{"formula": "amorphous ternary oxide containing indium and gallium in a mole ratio of 1 to 1", "case": "O atom (bonded to 2 In and 2 Ga at 1.88 to 2.31 Å), quenched sample no. 2, free of defects", "xc": "LAK on r2SCAN geometries", "remark": "such values missed their lab check; a learned potential made the glass", "NQCC C_Q for ¹⁷O [MHz]": -2.68}
{"formula": "BH₂Cl on Ru(0001)", "xc": "detailed balance with unit sticking on r2SCAN+rVV10//rev-vdW-DF2", "remark": "the same calculation in rev-vdW-DF2 missed its lab check on binding energies", "log10 k_des(200 °C) in s⁻¹": -14.7, "log10 k_des(300 °C) in s⁻¹": -9.2, "log10 k_des(400 °C) in s⁻¹": -5.3}
{"formula": "gas-phase dissociative electron attachment e⁻ + InH2(NEt2) → InH2 + NEt2⁻", "xc": "B2GP-PLYP-D3(BJ)//ωB97X-D3(BJ)", "remark": "not checked against measurements", "thermodynamic threshold energy at 0 K [eV]": 2.08}
{"formula": "substitutional Cu at a top-layer Al site of the Al-terminated Al₃Ta(110) surface", "xc": "BEEF-vdW on rescaled rev-vdW-DF2 geometries", "remark": "the same calculation in rev-vdW-DF2 missed its lab check on pure metals", "substitutional formation energy E_form (Cu supplied by solid copper, Al removed to solid aluminum) [eV]": 0.44, "E_seg (vs. equivalent site 5.3 Å deep, negative when this site is preferred) [eV]": -0.10}
{"formula": "Hf(NMe2)4 adsorbed on amorphous InGaZnO4 with 6.9 OH per nm²", "case": "not dissociated, surface concentration 0.86E14 cm-2", "xc": "RPBE-D3//r2SCAN+rVV10", "remark": "not checked against measurements; one small patch, and a learned potential made the glass; the surface is metastable, as it has a lower form", "adsorbate binding energy Eb (more negative = stronger binding) [eV]": -2.35}
{"formula": "the aqueous cleavage of the Si-N bond of Si(OH)3-NHSiH3 (a cluster model of silicon nitride) by HO2⁻ (keeping its O-O bond)", "case": "3 further explicit waters, etchant at 1 mol/L, associative path", "xc": "DLPNO-CCSD(T)/CBS//B3LYP-D4 plus ωB97M-V/SMD solvation", "remark": "this method missed its lab check", "Gibbs free energy of association of the separated reactants into the reactant complex at 25 °C [kJ/mol]": -11.3, "G_rel of the 1st TS (forming Si–O bond, 25 °C, zero at separated reactants) [kJ/mol]": 34.8, "Gibbs free energy of the first intermediate (adduct) relative to the separated reactants at 25 °C [kJ/mol]": 8.2, "ΔG(separated reactants → TS2) at 25 °C (H transfer) [kJ/mol]": 41.2, "ΔG of the second intermediate vs. separated reactants (adduct, 25 °C) [kJ/mol]": 25.7, "Gibbs free energy of TS3 (H transfer) relative to the separated reactants at 25 °C [kJ/mol]": 33.3}
{"formula": "gaseous SiCl2(NMe3)", "case": "name: dichloro(trimethylamine)silicon", "xc": "ωB97M-V//ωB97X-D3(BJ)", "Si-centred 3p character of the orbital holding the additional electron in the fragmented anion [%]": 88, "Cl-centred 3p character of the orbital holding the additional electron in the fragmented anion [%]": 8, "√⟨r²⟩ for the orbital holding the added electron in the fragmented anion [Å]": 1.9}
{"formula": "In2O3 (Ia-3) with La on 6.25% of the In sites (1.9×10²¹ cm⁻³)", "case": "periodic array of neutral dopants, site beside 6 O, at the undoped r2SCAN lattice, site symmetry 2, no spin-orbit coupling", "xc": "HSE06 on r2SCAN geometries", "remark": "not checked against measurements; another form is close in energy, and other methods may prefer it", "valence band edge shift due to doping (lowest split component) [eV]": -0.158, "share of the valence-band-edge spectral weight in the lowest split level [%]": 13, "energy of the second-lowest VBM-derived level in the doped crystal relative to the undoped VBM [eV]": -0.090, "spectral weight in the next-to-lowest level arising from valence band edge splitting [%]": 19, "shift on doping of the third-lowest level into which the valence band edge splits [eV]": -0.010, "spectral weight of the third-lowest level into which the valence band edge splits [%]": 60}
{"formula": "the aqueous equilibrium [Si(C2H3O2)(OH)3] + H2O ⇌ [Si(C2H3O2)(OH)4]⁻ + H⁺", "case": "ligand, in any protonation state: acetate", "xc": "PBE0-D3(BJ)/SMD//B3LYP-D4 with no outer waters and a literature proton hydration energy", "remark": "the same calculation in ωB97M-V/SMD missed its lab check; the method's mean absolute error on like measurements is 4.1 log units", "pKa (25 °C)": 10.3}
{"formula": "the reaction Mo(HBr)(NH)* → Mo(NH)* + HBr* on Mo/N-terminated β-Mo2N(001)", "xc": "r2SCAN+rVV10//rev-vdW-DF2", "remark": "the same calculation in rev-vdW-DF2 missed its lab check", "activation energy from the adsorbed reactant [eV]": 0.32}
{"formula": "CsCl-type HfRu", "xc": "RPBE", "cell length a [Å]": 3.269, "observed": "a = 3.225 Å (diffraction)"}
{"formula": "Si adatom on the Ru/Si-terminated (211) surface of CsCl-type RuSi", "case": "ideal bulk-truncated surface", "xc": "r2SCAN meta-GGA", "remark": "not checked against measurements; this ideal face wouldn't be stable in equilibrium", "Vineyard frequency prefactor, hop along [011̄] [THz]": 13, "TS imaginary frequency, magnitude, [011̄] direction [THz]": 0.8}
{"formula": "α-cristobalite SiO2(101) with 4.9 single silanols per nm²", "case": "Si atom (in C2H7Si; bonded to H and 2 C, and to O of the surface) of the adsorbed product of the step O-SiMe2(NMe2)* → O-SiHMe2* + MeN=CH2 (earlier: SiMe2(NMe2)2 binds at O-H and loses NMe2 as HNMe2), coverage 0.61 per nm²", "xc": "PBEsol ΔSCF on r2SCAN+rVV10 geometries", "remark": "its lab check passed, but had no case like this; the product may have lower forms", "BE(Si 2p3/2) relative to E_vac of the surface prior to adsorption (single-line experimental calibration) [eV]": 106.73, "Si 2p3/2 core-level shift with respect to the substrate line [eV]": -1.67}
{"formula": "Sn", "sg": "I4₁/amd", "case": "slip along [001] on the (010) plane", "xc": "r2SCAN meta-GGA", "remark": "not checked against measurements", "unstable stacking energy, atoms relaxed only perpendicular to the fault plane [mJ/m²]": 275, "fractional slip displacement at the energy maximum, relaxed only along the plane normal": 0.5, "τ_max (relaxed only along the normal) [GPa]": 2.77}
{"formula": "Nb₂O₅ in non-crystalline form", "case": "one Ne atom", "xc": "transition-state theory on rev-vdW-DF2 on r2SCAN+rVV10 geometries", "remark": "not checked against measurements; a learned potential made the glass; uncertain by an order of magnitude or more; a real film may be far more permeable; in some cells the top is approximate, as no saddle converged", "median log10 gas permeability over 5 cells (mol·m⁻¹·s⁻¹·Pa⁻¹, dilute limit, 25 °C)": -30.1, "median log10 gas permeability over 5 cells (mol·m⁻¹·s⁻¹·Pa⁻¹, dilute limit, 200 °C)": -24.0, "median log10 gas permeability over 5 cells (mol·m⁻¹·s⁻¹·Pa⁻¹, dilute limit, 400 °C)": -20.9}
{"formula": "bare TiSi₂ (001) substrate (C54 phase)", "case": "Zr atom (bonded to 4 Cl, and to 2 Si and 2 Ti of the surface) of intact adsorbed ZrCl4, areal coverage of 0.64 per square nanometer", "xc": "r2SCAN ΔSCF on r2SCAN+rVV10 geometries", "remark": "not checked against measurements; the thin slab distorts; the surface is metastable, as it has a lower form; partly dissociated, with a bond stretched by over 18%; less sure for a transition metal in a compound", "ΔBE(Zr 3d5/2) vs. Zr bonded to 4 Cl in gas-phase ZrCl₄, after adding the work function Φ of the adsorbate-free surface [eV]": -5.86, "Zr 3d5/2 BE shift due to initial-state effects, relative to Zr with bonds to 4 Cl in ZrCl₄ vapor, with the adsorbate-free surface's WF added [eV]": -2.53, "core-hole relaxation component of the zirconium 3d5/2 binding energy shift relative to Zr bonded to 4 Cl in an isolated ZrCl₄ molecule, vacuum-aligned by adding the work function of the adsorbate-free slab [eV]": -3.33}
{"formula": "gas-phase bond fission of C₂HF₅ yielding CF₃CHF + F", "case": "parent molecule: pentafluoroethane", "xc": "B2GP-PLYP-D3(BJ)//ωB97X-D3(BJ)", "remark": "not checked against measurements", "BDE(0 K) [eV]": 4.93}
{"formula": "2×1-reconstructed Si(001) with all other surface sites terminated by Cl", "case": "reaction SiH2Br2(g) → SiH2Br* + Br* (dissociative adsorption) at the two atoms of one dimer (bare Si and bare Si), simulation cell of area 2.36 nm²", "xc": "HSE06-D3(BJ)//r2SCAN+rVV10", "remark": "its k-points omit Γ, so the gap may be too wide", "calculated thin-slab band gap including surface states before the reaction [eV]": 1.56, "highest occupied level of the slab relative to the vacuum level before the reaction [eV]": -6.31, "slab ε_LUMO referenced to the vacuum level (before reaction) [eV]": -4.75, "calculated energy gap of the thin slab including surface states at the reaction's saddle point [eV]": 1.99, "calculated band gap of the thin slab with adsorbed products (surface states included) [eV]": 2.29}
{"formula": "(0001)-oriented wurtzite ZnO with a hydroxyl-terminated surface carrying 5.6 bridged OH groups/nm²", "case": "reaction OH* + BuSH → SBu* + H2O (BuSH = butanethiol), supercell area of 1.08 nm²", "xc": "r2SCAN+rVV10", "remark": "not checked against measurements; the polar slab has an unscreened field", "ΔE_rxn (separated reactants → adsorbed products) [eV]": -2.04, "overall reaction energy, separated reactants to separated products [eV]": -0.77, "overall reaction energy, separated reactants to separated products (annealed surface) [eV]": -0.98, "reaction energy for desorption of the gaseous product [eV]": 1.27}
{"formula": "β-Si₃N₄(0001) with 6.0 OH/nm² and 6.0 NH/nm²", "case": "bis(tert-butylimido)bis(dimethylamido)molybdenum adsorbed, supercell area of 1.50 nm²", "xc": "r2SCAN+rVV10", "remark": "the slab has a lower form", "closest N···H contact, N of the molecule to H of the surface [Å]": 1.52, "maximum Mo-N bond elongation upon adsorption [%]": 4, "net Bader charge of the adsorbed molecule [e]": 0.13}
{"formula": "amorphous Al₂O₃ film surface with an areal OH density of 7.2/nm²", "case": "Mo(CO)6 adsorbed on a full inhibitor layer of butylamine (bound by BuNH2 + OH* → C4H10N* + H2O; 3.6 per nm²), 1.11 nm² periodic slab, gas held at 10 Pa", "xc": "transition-state theory on r2SCAN+rVV10", "remark": "not checked against measurements; one patch of a glass that a learned potential made; the slab has a lower form; with estimated vibrations", "log₁₀ of the equilibrium fractional surface coverage of the undissociated molecule at 250 °C, reactions excluded": -8.1}
{"formula": "interstitial H in amorphous In-Ga-Zn oxide (In:Ga:Zn = 2:1:1)", "case": "charge -1, as a hydroxyl whose O is bonded to Ga at 1.84 Å, In at 2.12 Å, with the next O 1.49 Å from H", "xc": "r2SCAN meta-GGA", "remark": "a learned potential made the glass; this method's wavenumbers just missed their lab check", "O-H stretching vibration wavenumber without anharmonic correction [cm⁻¹]": 2653, "bond length d(O-H) [Å]": 1.018, "Bader net charge on hydrogen [e]": 0.64}
{"formula": "am-Ga₂O₃", "case": "Ga atom (with a share of the trapped electrons; neighbours O at 1.88, 1.96 and 2.02 Å; nearest metal Ga at 2.51 Å; 1.89 Å from the defect) at an O vacancy (charge 0; the missing O was bonded to 3 Ga; nearest metals Ga at 1.2 Å, Ga at 1.9 Å, Ga at 2.5 Å, Ga at 3.3 Å and Ga at 3.4 Å)", "xc": "r2SCAN meta-GGA", "remark": "not checked against measurements; a learned potential made the glass; includes a lasting rearrangement of the glass; with the core hole its sign may differ", "Ga 1s binding energy shift in the initial-state approximation, relative to the Ga mean in the pristine film [eV]": 0.49, "initial-state Ga 1s core-level binding energy shift relative to the same atom in the defect-free structure [eV]": 0.10}
{"formula": "Mg₂Rh", "sg": "I4/mmm", "case": "single-crystalline, specularity parameter p = 0, average over crystal orientations", "xc": "r2SCAN + a Boltzmann size-effect model", "remark": "not checked against measurements; its bulk resistivity comes from a calculation that missed its lab check", "295 K resistivity of a square nanowire, 5 nm × 5 nm cross-section [micro-ohm cm]": 31.9, "295 K resistivity of a square nanowire, 10 nm × 10 nm cross-section [micro-ohm cm]": 19.1, "295 K resistivity of a square nanowire, 20 nm × 20 nm cross-section [micro-ohm cm]": 12.5, "295 K resistivity of a square nanowire, 50 nm × 50 nm cross-section [micro-ohm cm]": 8.56}